NiRuSi₂Sr in I-4m2 by HSE06 hybrid DFT (remark: doubtful: it includes the strain energy of another functional's geometry) → formation energy from the elements -0.7 eV per atom
magnesium monosulfide in P4₂/mnm by DFT (PBEsol) → average lattice thermal conductivity at room temperature 14.36 W/m·K, κ_lat ⊥ c at room temperature 12.96 W/m·K, κL along the c axis at room temperature 17.17 W/m·K, mean κ_lat of the monoisotopic crystal at room temperature 14.74 W/m·K
I₂Se₂Zr in C2/m, +2% equibiaxial strain in (001), other strain components zero by rVV10 (remark: without LO-TO splitting) → highest phonon wavenumber at q = 0 (without LO–TO splitting) 291 1/cm
ClCs₂I₃Sr in Immm by r²SCAN+D4 → formation energy from the elements -2.2 eV per atom
ditantalum pentoxide in Cmmm, sheared by +1.8% between the [100] and [010] axes by revPBE0 → computed band gap 4.5 eV [experiment: unstrained Ta2O5 (Amm2): band gap = 4.0 eV (powder, diffuse reflectance)]
K₃P₂SbSr₃ in P-62m by r2SCAN meta-GGA → mean atomic volume 33 A^3/atom
β-divanadium pentoxide in P2₁/m by rVV10 → mean atomic volume 12 A^3/atom [experiment: V2O5 (Pmmn): volume = 12.91 Å³/atom (diffraction)]
GaNSr in P4/nmm, uniaxial [100] strain of -3% by mBEEF → density of electronic states g(E) within roughly 0.2 eV on either side of the Fermi level 0.169 states/eV per atom, strain energy 3.748 meV/atom, uniaxial stress (tension positive) -2.218 GPa
Na₂O₄Pd₃ in Immm by HSE06 hybrid DFT → largest Na–ligand distance in the first coordination shell 2.352 angstrom
A15 trivanadium silicide by HSE06 hybrid DFT (remark: without LO-TO splitting) → highest phonon wavenumber at q = 0 (without LO–TO splitting) 348 1/cm
Au₂BrCs₃ in Immm by vdW-DF3-opt2 → conduction-band effective mass 0.49 m₀
BAl3P3As in Pmm2 by r2SCAN meta-GGA → isotropic aggregate VP 7.797 km/s, transverse wave speed cT in a polycrystalline solid 4.503 km/s, θD from the mean sound velocity 560.8 K
scandium orthotantalate in I4₁/a by r²SCAN+D3(BJ)-ATM → conduction-band effective mass 1.65 m₀
MnP-type platinum monogermanide, +3% equibiaxial strain in (001), other strain components zero by DFT (PBEsol) → lowest zone-centre optic mode frequency (negative when imaginary) 21.54 1/cm
GeO₂SiSr₆ in Imm2, 0.5 GPa by DFT (PBEsol) (remark: without LO-TO splitting) → highest phonon wavenumber at q = 0 (without LO–TO splitting) 350 1/cm
HfTe in I4₁md, sheared by +2.25% between the [110] and [001] axes by DFT (PBEsol) (remark: without LO-TO splitting) → highest phonon wavenumber at q = 0 (without LO–TO splitting) 190 1/cm
Ga₅In₃S₃Se₅ in P3m1 by rVV10 → computed smallest direct gap 0.310 eV
BGa₂InSb₄ in Pm, +1% equibiaxial strain in (001) by DFT (PBEsol) (remark: doubtful: the average over energy may be far from the value at the Fermi level itself, and can even change the other way) → density of electronic states g(E) within roughly 0.2 eV on either side of the Fermi level 0.069 states/eV per atom
SnTe3 in P4/mmm by r²SCAN+SOC (remark: doubtful) → density of electronic states g(E) within roughly 0.2 eV on either side of the Fermi level 0.502 states/eV per atom
CuPdScZn in F-43m by DFT (PBEsol) (remark: without LO-TO splitting) → highest phonon wavenumber at q = 0 (without LO–TO splitting) 245 1/cm
BrCa₂Cl₅Li₂ in P1 by DFT (PBEsol) → transverse wave speed cT in a polycrystalline solid 2.220 km/s, θD from the mean sound velocity 258.2 K
Ag₂Al₂La in I4/mmm, uniaxial [110] strain of +1% by r2SCAN meta-GGA → density of electronic states g(E) within roughly 0.2 eV on either side of the Fermi level 0.547 states/eV per atom, strain energy 0.426 meV/atom, uniaxial stress (tension positive) 0.669 GPa
SrClBr in R-3m, -1% biaxial strain in the (11-20) plane by DFT (PBEsol) → mean atomic volume 30 A^3/atom
Au₂Pd₃Zr in Cmmm by DFT (PBEsol) → density of electronic states g(E) within roughly 0.2 eV on either side of the Fermi level 0.358 states/eV per atom, G_Hill 71.53 GPa, E_Hill 190.2 GPa, ν (Hill average) 0.330, isotropic aggregate VP 4.515 km/s, transverse wave speed cT in a polycrystalline solid 2.276 km/s